First-principles data

GGA-PBE gives MoSBr (F-43m, cubic) an a-axis length of 10.06 angstrom.

GGA-PBEsol predicts that Al replacing Sn in Nb4Co4Sn3Pb (P-43m, cubic) (site fraction 1/6) has an a-axis length of 5.891 angstrom, an average distance from the impurity site to the 4 nearest atoms of 2.496 angstrom and a ΔV_atom/V_atom of -1.066 %.

r2SCAN+D3(BJ) gives As replacing Se in ordered Sb2Se0.5Te2.5 (P2/m, monoclinic) (site fraction 1/4) an a-axis length of 7.334 angstrom, a b-axis lattice constant of 4.211 angstrom, a lattice parameter c of 10.48 angstrom, an average distance from the impurity site to the 6 nearest atoms of 2.946 angstrom and a ΔV_atom/V_atom of -1.588 %.

r2SCAN meta-GGA gives P replacing C (site 5 of 6) in NbSiC2 (P3m1, trigonal) (site fraction 1/18) an a-axis length of 3.240 angstrom, a lattice parameter c of 16.58 angstrom, an average distance from the impurity site to the 4 nearest atoms of 2.233 angstrom and a ΔV_atom/V_atom of 2.899 %.

GGA-PBE gives ordered CuGa0.5Al0.5O2 (C2/m, monoclinic) an a-axis length of 11.61 angstrom, a b-axis lattice constant of 2.948 angstrom, a lattice parameter c of 5.126 angstrom, a D_calc of 5.505 g/cc, an average distance from each atom to its closest neighbor of 1.900 angstrom and an angle β between the conventional lattice vectors a and c of 98.44 °.

GGA-PBEsol gives ordered Zr0.5Ti0.5GeSi (F222, orthorhombic) an a-axis length of 5.018 angstrom, a b-axis lattice constant of 8.577 angstrom, a lattice parameter c of 8.830 angstrom, a D_calc of 5.951 g/cc, an average distance from each atom to its closest neighbor of 2.627 angstrom and a separation of the closest pair of atoms of 2.615 angstrom.

GGA-PBEsol gives LiAlH4 (Cmm2, orthorhombic) (at a (110) biaxial strain of +0.75%) an a-axis length of 5.619 angstrom, a b-axis lattice constant of 5.708 angstrom and a lattice parameter c of 4.036 angstrom.

As measured, SiO2 (P41212) has a = 4.971, c = 6.918 Å (tetragonal). GGA-PBEsol predicts that low cristobalite (SiO2) has an a-axis length of 5.014 angstrom.

When MnP (Pnma) is measured, a = 5.251, b = 3.167, c = 5.91 Å (single crystal, 298 K, single-crystal X-ray diffraction, on the paper's own axes) and the density is 5.776 g/cm³ (X-ray). GGA-PBEsol predicts that MnP (Pnma) has an a-axis length of 5.143 angstrom, a b-axis lattice constant of 3.071 angstrom, a lattice parameter c of 5.796 angstrom, a D_calc of 6.234 g/cc, an average distance from each atom to its closest neighbor of 2.242 angstrom and a separation of the closest pair of atoms of 2.242 angstrom.

r2SCAN meta-GGA gives Ca replacing Y in ordered YSc0.5Ga0.5N2 (R-3m, rhombohedral) (site fraction 1/8) an a-axis length of 3.306 angstrom, a lattice parameter c of 31.70 angstrom, an average distance from the impurity site to the 6 nearest atoms of 2.429 angstrom and a ΔV_atom/V_atom of -0.035 %.

GGA-PBEsol gives Bi replacing Se in Pb3S2Se (P2/m, monoclinic) (site fraction 1/4) an a-axis length of 7.342 angstrom, a b-axis lattice constant of 4.219 angstrom, a lattice parameter c of 10.41 angstrom, an average distance from the impurity site to the 6 nearest atoms of 3.080 angstrom and a ΔV_atom/V_atom of 1.027 %.

GGA-PBE gives Nb replacing Ti in TiSi (Cmmm, orthorhombic) (site fraction 1/16) an a-axis length of 3.620 angstrom, a b-axis lattice constant of 4.272 angstrom, a lattice parameter c of 3.809 angstrom, an average distance from the impurity site to the 12 nearest atoms of 2.788 angstrom and a ΔV_atom/V_atom of 0.818 %.

GGA-PBEsol predicts that ordered HfTa0.5Nb0.5N2 (Pmm2, orthorhombic) has an a-axis length of 3.028 angstrom, a b-axis lattice constant of 5.453 angstrom, a lattice parameter c of 5.259 angstrom, a D_calc of 13.14 g/cc, an average distance from each atom to its closest neighbor of 2.206 angstrom and an average distance between Ta and its 6 nearest neighbours of 2.200 angstrom.

rev-vdW-DF2 predicts that ordered PtS0.5Se1.5 (Pm, monoclinic) has an a-axis length of 4.968 angstrom, a b-axis lattice constant of 3.731 angstrom and a lattice parameter c of 6.468 angstrom.

GGA-PBEsol predicts that TaAs (P-6m2, hexagonal) has an a-axis length of 3.375 angstrom and a lattice parameter c of 3.459 angstrom.

GGA-PBE predicts that S substituting for N in rock-salt TiN (Fm-3m) (1 in 16) has an a-axis length of 4.303 angstrom, an average distance from the impurity site to the 6 nearest atoms of 2.340 angstrom and a ΔV_atom/V_atom of 3.833 %.

GGA-PBEsol gives K replacing Cs in rock-salt CsH (site fraction 1/27) an a-axis length of 6.237 angstrom, an average distance from the impurity site to the 6 nearest atoms of 2.964 angstrom and a ΔV_atom/V_atom of -1.089 %.

PBE+D3(BJ) predicts that Ta replacing Nb (3-fold site) in Nb2O3Se (P3m1, trigonal) (ε_biaxial = -3%, strain plane (0001) in the ordered-cell basis, Ta doping level 25%) has an a-axis length of 2.973 angstrom, a lattice parameter c of 10.61 angstrom, an average distance from the impurity site to the 3 nearest atoms of 2.049 angstrom and a ΔV_atom/V_atom of 0.199 %.

DFT-LDA predicts that a thin film exposing the (010) face of Hg2ZnTe3 (t_film ≈ 13 Å, surface ∥ parent {110}_cubic) has an a-axis length of 4.437 angstrom, a b-axis lattice constant of 6.300 angstrom, an average distance from each atom to its closest neighbor of 2.648 angstrom and a distance between the outermost atomic planes of 11.31 angstrom.

DFT-LDA predicts that HfGeO4 (Cmmm) has an a-axis length of 6.455 angstrom, a b-axis lattice constant of 6.576 angstrom and a lattice parameter c of 3.023 angstrom.

r2SCAN+D3(BJ) gives ordered Hf0.5Zr0.5S2 (C2/m, monoclinic) an a-axis length of 13.30 angstrom, a b-axis lattice constant of 3.644 angstrom, a lattice parameter c of 12.63 angstrom, a D_calc of 4.909 g/cc, an average distance from each atom to its closest neighbor of 2.542 angstrom and an angle β between the conventional lattice vectors a and c of 118.3 °.

PBE+D3(BJ) gives Mo2SSe3 (Pmn21) an a-axis length of 3.243 angstrom, a b-axis lattice constant of 5.613 angstrom and a lattice parameter c of 12.57 angstrom.

GGA-PBE gives Hf2SnSiO8 (Immm) an a-axis length of 6.207 angstrom, a b-axis lattice constant of 6.656 angstrom, a lattice parameter c of 6.662 angstrom, a D_calc of 7.624 g/cc, an average distance from each atom to its closest neighbor of 1.924 angstrom and an average distance between Si and its 6 nearest neighbours of 1.860 angstrom.

GGA-PBEsol gives Bi replacing Ti in TiOTe (P3m1, trigonal) (site fraction 1/9) an a-axis length of 3.351 angstrom, a lattice parameter c of 5.832 angstrom, an average distance from the impurity site to the 3 nearest atoms of 2.551 angstrom and a ΔV_atom/V_atom of 1.589 %.